B1 hafnium nitride by PBEsol → D(E) averaged from about 0.4 eV below to about 0.4 eV above EF 0.294 states/eV per atom, G_Hill 172.6 GPa, Young's modulus E in the Hill approximation 432.9 GPa, elastic stiffness c11 663.7 GPa, elastic stiffness c12 108.6 GPa, elastic stiffness c44 124.3 GPa; vs experimental value: shear modulus 202 GPa (cubic), Young's modulus 420 GPa (ceramic, 298 K, stoichiometric, porosity unknown), C11 679 GPa (295 K, neutron scattering), C12 119 GPa (rock salt), C44 150 GPa (295 K, neutron scattering)
C2 Nb1 Zr1 in P4/mmm, #123, 1 + 1 superlattice by r2SCAN → D(E) averaged from about 0.4 eV below to about 0.4 eV above EF 0.292 states/eV per atom, direction-averaged Drude plasma frequency 6.022 eV, ωp (basal plane) 5.809 eV, c-axis Drude plasma frequency 6.427 eV, mean ρ0 × λ over crystal directions 10.35 10⁻¹⁶ Ω m², in-plane ρ0 × λ (⊥ c) 10.97 10⁻¹⁶ Ω m²
Be1 Mg3 in P63/mmc, #194 by r2SCAN+D4 → D(E) averaged from about 0.4 eV below to about 0.4 eV above EF 0.290 states/eV per atom
Au3 Mg4 Rh1 in Im-3m, #229 by PBEsol → D(E) averaged from about 0.4 eV below to about 0.4 eV above EF 0.406 states/eV per atom, highest phonon frequency at q = 0 for the cell used in the calculation 285.6 1/cm, MgRh–MgAu mixing energy (Pm-3m endmembers as reference) -8.419 meV per atom
pyrite-type rhodium disulfide by PBE → D(E) averaged from about 0.4 eV below to about 0.4 eV above EF 0.702 states/eV per atom
La3Zn2Ag in P-3m1 by PBE → D(E) averaged from about 0.4 eV below to about 0.4 eV above EF 1.013 states/eV per atom
L12 TiRh3 by AM05 → D(E) averaged from about 0.4 eV below to about 0.4 eV above EF 0.896 states/eV per atom
HfTaB4 in Pmmm by LAK → D(E) averaged from about 0.4 eV below to about 0.4 eV above EF 0.217 states/eV per atom
B6 V2 Zr1 in R-3m, #166 by r2SCAN → D(E) averaged from about 0.4 eV below to about 0.4 eV above EF 0.384 states/eV per atom
rock-salt ScS in Fm-3m by LDA → D(E) averaged from about 0.4 eV below to about 0.4 eV above EF 0.472 states/eV per atom
Al1 Li2 Zn1 in Pmma, #51, 2 + 2 superlattice by PBEsol → D(E) averaged from about 0.4 eV below to about 0.4 eV above EF 0.231 states/eV per atom, G_Hill 42.15 GPa, Young's modulus E in the Hill approximation 98.41 GPa, isotropic Poisson ratio (VRH) 0.167, longitudinal wave speed cL in a polycrystal 5.915 km/s, transverse elastic wave velocity in the polycrystal 3.739 km/s
B1 niobium carbide by WC → D(E) averaged from about 0.4 eV below to about 0.4 eV above EF 0.347 states/eV per atom